A (100) slab of orthorhombic PbSbO2Cl in Cmcm (11.4 Å thick) was studied in GGA-PBE, where its electron affinity equals 4.25 eV. Within PBE+D3(BJ), a sheet of Ga2TeSe in P63mc (3 layers) is found to have a calculated smallest direct gap of 0.689 eV. When GaTe0.5Se0.5 (alloy, monoclinic, C2/m) is measured, the band gap is 1.8 eV (nanostructure, photoluminescence). A substitutional zirconium impurity at the titanium site in hexagonal TiSiC2 in P6_3mc (1/8 substitution) was studied in PBE0, where its calculated widest gap near the Fermi level equals 2.601 eV and its calculated gap between filled and empty levels equals 2.601 eV. Within DFT-LDA, NiAs-type PtBi in P63/mmc is found to have a density of states within about 0.2 eV of the Fermi level of 0.447 states/eV per atom. Within GGA-PBEsol, tetragonal TiO2 in I4/m is found to have a lattice constant a of 8.663 Å and a lattice constant c of 3.762 Å. In the lab, it shows a = 10.18, c = 2.97 Å (TiO2-H (hollandite)). Within PET-MAD-S 1.6 (machine-learned potential), a neutral Ta vacancy in ScTaB4 in Pmmm (24-atom cell, from the pure elements) is found to have a defect formation energy of 3.39 eV. The (110) surface of zinc-blende SiGe in F-43m (9.8 Å film, hydrogen-capped) was studied in PW91, where its electron affinity equals 3.49 eV. Within GGA-PBE, a (001) slab of orthorhombic CePtSi2 in Cmcm (4.2 Å thick) is found to have a mean distance to the nearest neighbour of 2.590 Å, a distance between the film's outermost nuclei of 2.350 Å and a shortest distance between two atoms of 2.345 Å. The (11-20) surface of Ga3Al2P5 in R3m (3.9 Å film) was studied in HSE06+D3(BJ), where its calculated smallest direct gap equals 2.916 eV. The (010) surface of Li2GaAlO4 in C2/m (5.7 Å film) was studied in HSE06@PBE, where its calculated smallest direct gap equals 4.733 eV. rhombohedral ordered Mg0.5Cd0.5SnO3 in R3 was studied in HSEsol, where its calculated widest gap near the Fermi level equals 3.361 eV and its calculated gap between filled and empty levels equals 3.361 eV. A (11-20) slab of rhombohedral GaAlNP in R3m (6.9 Å thick) was studied in GGA-PBEsol, where its electron affinity equals 4.20 eV. Within r2SCAN meta-GGA, clinopyroxene MgGeO3 (remark: doubtful: it includes the strain energy of another functional's geometry) is found to have an energy of formation of -2.37 eV/atom. In experiments on MgGeO3 (phase not stated), the formation enthalpy is -1208.3 kJ/mol (298 K). Within GGA-PBEsol, a substitutional gold impurity at the palladium site (next to 3 Ca and 6 Pb) in hexagonal CaPdPb in P-62m (16.7% Au-doped) is found to have a lattice constant a of 7.928 Å, a lattice constant c of 3.784 Å, a mean distance from the doped site to its 9 nearest neighbours of 3.004 Å and a change in volume per atom of 1.323 %. A nanosheet of monoclinic Sb6STe8 in C2/m (thickness of 2 layers) was studied in DFT-LDA, where its calculated smallest direct gap equals 0.495 eV. Si substituting for Ga (site 3 of 3) in Ga3AlO6 in R3 (1 in 12) was studied in GGA-PBEsol, where its substitution energy equals 0.09 eV. Within HSE06@PBE, rhombohedral ZnSiN2 in R3m is found to have a calculated band gap of 2.05 eV. The (11-20) surface of Be3ZnS2Te2 in R3m (3.8 Å film) was studied in vdW-DF-cx (remark: doubtful: it includes the strain energy of another functional's geometry), where its surface energy equals 0.54 J/m2. Hf6C5 in C2/m was studied in PET-MAD-S 1.6 (machine-learned potential), where its energy of formation equals -1.08 eV/atom. Within WC, a nanosheet of rhombohedral MoSTe in R3m (thickness of 2 layers) (remark: doubtful) is found to have an electron affinity of 3.43 eV. Within PET-MAD-S 1.6+D3(BJ) (machine-learned potential), a nanosheet of rhombohedral ordered InTe0.5Se0.5 in R3m (1-layer) is found to have an energy of formation of -0.48 eV/atom. Within PBE+D3(BJ), cubic LiCd in Fd-3m (remark: doubtful: it includes the strain energy of another functional's geometry) is found to have an energy of formation of -0.27 eV/atom. Within GGA-PBEsol, hexagonal close-packed Mg is found to have a volume of 22.5 Å³/atom. Measurements on it find a volume of 23.24 Å³/atom (diffraction). A nanosheet of monoclinic As2Se3 in C2/m (1-layer) was studied in GGA-PBE (remark: doubtful: it includes the strain energy of another functional's geometry), where its energy of formation equals -0.11 eV/atom.